Calculated properties

Within GGA-PBEsol, NbTaY5O12 in C2, no. 5 is found to have a volume of 13.2 Å3/atom.

Within r²SCAN, a Pt-on-Mg substitution in gamma-Mg2SiO4 (substituted fraction x = 1/16) is found to have a net spin magnetization integrated over the cell of 2 Bohr magnetons and a largest local magnetic moment (spin contribution) of 1.283 Bohr magnetons.

Within LDA, AlScGa3InN6 in R3, no. 146 (remark: doubtful: it includes the strain energy of another functional's geometry) is found to have a mixing energy relative to InGa3Al2N6 and InGa3Sc2N6 in the R3 structure of -0.221 meV atom⁻¹.

Within MVS, the (110) surface of Sc4GeTe4 in C2/m (15.1 Å film) is found to have an E_vac − E_CBM of 4.32 eV.

Within HSE, a slab cut parallel to the (001) plane of NbTi2 (roughly 13 angstroms thick) is found to have an electronic density of states near the Fermi level (within about 0.2 eV) of 1.363 states/eV per atom.

Within HSE, a 2D sheet of PtSnO4 is found to have an ionization potential (IP) of 8.52 eV.

HfCdF6 (001) in Fm-3m, no. 225 (d_slab = 12.6 Å) was studied in r²SCAN, where its E_vac − E_CBM equals 3.95 eV.

Within r²SCAN, CrRhAs in P-62m (remark: not the ground state) is found to have an a of 6.480 Å, a lattice parameter c of 3.720 Å, a crystallographic density Dx of 8.463 g/cm^3, an average nearest-neighbor distance ⟨dNN⟩ of 2.527 Å and a minimum distance between any two atoms of 2.467 Å. In experiments on it, a = 6.384, c = 3.718 Å (diffraction).

Within GGA-PBEsol, a neutral H monovacancy in CoMgK2H6 in P-3, no. 147 (30 atoms per supercell, pure elements as reference) is found to have a defect formation energy of 0.46 eV.

A Se-on-O substitution (next to 2 Ta) in cubic pyrochlore Ta2Ca2O7 (substituted fraction x = 1/28) was studied in HSE, where its substitutional energy equals 5.97 eV.

NiInO3 in R3c, no. 161 was studied in HSE, where its largest local magnetic moment (spin contribution) equals 1.187 Bohr magnetons.

Rh2MnSb in I4/mmm, no. 139 was studied in r²SCAN+rVV10, where its calculated band-gap energy equals 0.00 eV.